DFT results

According to PBEsol, Sc4YN5 (space group R-3m) (remark: without LO-TO splitting) has a top optical phonon of 624 cm-1. At the PET-MAD-S 1.6 (machine-learned potential) level, Tl2Ga2SeTe3 (space group Fmm2) (remark: without LO-TO splitting) shows a top optical phonon of 246 cm-1. According to PET-OMat-S (machine-learned potential), Ba3SiSe (space group P3m1) (on the lattice of Sr3SiSe) (remark: without LO-TO splitting) has a top optical phonon of 257 cm-1. According to LDA, CuPt-ordered GaAlAs2 (space group R3m) (remark: without LO-TO splitting) has a top optical phonon of 366 cm-1. According to LDA, MgTi (space group R-3m) (remark: without LO-TO splitting) has a top optical phonon of 280 cm-1. At the PET-MAD-S 1.6 (machine-learned potential) level, Pb3CGe2 (space group Cm) (remark: without LO-TO splitting) shows a top optical phonon of 458 cm-1. At the MACE-MPA-0 (machine-learned potential) level, NbSi4CGe4 (space group R3m) (remark: without LO-TO splitting) shows a top optical phonon of 529 cm-1. According to MACE-MPA-0 (machine-learned potential), CuInGaO4 (space group Imma) (remark: without LO-TO splitting) has a top optical phonon of 525 cm-1. At the PBE level, a freestanding sheet of Tl2ClI (+6% biaxial strain in its plane) (remark: without LO-TO splitting) shows a top optical phonon of 156 cm-1. According to PBE, full-Heusler Ni2FeSi (remark: without LO-TO splitting) has a top optical phonon of 278 cm-1. According to PET-OMat-S (machine-learned potential), NaTaS3 (space group Amm2) (remark: without LO-TO splitting) has a top optical phonon of 421 cm-1. According to PBE, WO3 (space group Pm-3m) (-1.5% uniaxial strain along [110]) (remark: without LO-TO splitting) has a top optical phonon of 583 cm-1. At the PBE level, rutile TiO2 (space group P42/mnm) (+1.5% biaxial strain in the (001) plane, other dimensions held) (remark: without LO-TO splitting) shows a top optical phonon of 735 cm-1. As measured, unstrained TiO2 (rutile, P42/mnm) has a highest zone-centre phonon of 24.78 THz, or 826.6 cm⁻¹ (B2g mode, Raman scattering). According to MACE-MPA-0 (machine-learned potential), ZnAl2O4 (space group I4/mmm) (remark: without LO-TO splitting) has a top optical phonon of 887 cm-1. In the lab, ZnAl2O4 (Fd-3m) shows a highest zone-centre phonon of 758 cm⁻¹ (single crystal, Raman). According to Stillinger-Weber (force field), Cd3Hg3S5Se (space group P3m1) (remark: without LO-TO splitting) has a top optical phonon of 376 cm-1. At the MACE-MPA-0 (machine-learned potential) level, Ti3PtSi4 (space group Pm) (remark: without LO-TO splitting) shows a top optical phonon of 357 cm-1.